cubic Rb2SnCl6 (space group #225)
functional: r2SCAN+rVV10
formation energy from the elements: -1.83 eV/atom
experiment: formation enthalpy -1529 kJ/mol, or -1.761 eV/atom (powder, 298 K, solution calorimetry)